We ran vdW-DF-cx on SrMgAl4 (P6/mmm) (in the SrMgGa4 lattice) and found that its N(E) within ~0.2 eV of E_F is 0.392 states/eV per atom.
When Rb4CuAgP2 (Cm) is calculated with revPBE0, the calculated band-gap energy is 2.58 eV.
We ran TM on Ru3Ga2B2 (Cmmm) and found that its volume per atom is 11.3 Å³/atom.
In the lab, RhGe (Pnma) shows a band gap of 0 eV (a metal, no gap). When RhGe (Pnma) is calculated with DFT-r2SCAN, the calculated band-gap energy is 0.00 eV.
We ran DFT-PBEsol on PtFe2Ni5 (Cmmm) and found that its D_calc is 11.02 g cm⁻³, its average nearest-neighbor distance ⟨d_NN⟩ is 2.475 Å, its a-axis lattice constant is 5.044 Å, its unit cell dimension b is 7.088 Å, its c is 5.058 Å and its mean distance d_avg of the 12 nearest atoms from the Pt site is 2.534 Å.
We ran EAM (force field) on Ta2Mo5 (C2/m) and found that its volume per atom is 16.2 Å³/atom.
We ran DFT-HSE06 on URh2Sn2 (I4/mmm) (remark: not the ground state) and found that its calculated band-gap energy is 0.00 eV.
We ran DFT-PBEsol on Sb4Ta2O11 (P-1) (remark: doubtful) and found that its directional harmonic mean hole mass ⟨1/m_h*⟩⁻¹ is 3.094 m_0.
We ran HSE06+BSE on A-type Gd2O3 (biaxially strained by +0.5% in the (10-10) plane) (remark: doubtful) and found that its electron–hole binding energy of the lowest direct excitonic state is 0.782 eV.
When PtIr3Ge2 (P-6m2) is calculated with DFT-PBEsol, the N(E) within ~0.2 eV of E_F is 0.396 states/eV per atom.
When KNaNb2O6 (Cm) is calculated with MACE-MPA-0 (machine-learned potential) (remark: doubtful), the volume per atom is 13.5 Å³/atom.
When MgZrNi2 (Fm-3m) is calculated with PBEsol+DMFT, the calculated band-gap energy is 0.00 eV.
When Ta2Ir5RuSi4 (I4/mmm) is calculated with DFT-PBEsol, the heat of formation is -0.64 eV atom⁻¹.
When Ti3Fe4Ga (P4/mmm) (+4.5% biaxial strain in the (001) plane) is calculated with DFT-PBEsol, the reflectance (589 nm) is 59.29 % and the refractive index at 193 nm is 1.241.
We ran DFT-r2SCAN on SiPd2 (I4/mmm) (+3.38% shear deformation between [100] and [001]) (remark: doubtful) and found that its distance from palladium to the furthest atom in its first coordination sphere is 2.980 Å.
We ran r²SCAN+rVV10 on PbGe2Cl6 (C2/m) (uniaxial strain ∥ [100]: -1%) and found that its a-axis lattice constant is 12.84 Å, its unit cell dimension b is 7.769 Å, its c is 5.919 Å, its D_calc is 3.353 g cm⁻³, its average nearest-neighbor distance ⟨d_NN⟩ is 2.400 Å and its shortest Ge–neighbor distance in the first coordination shell is 2.334 Å.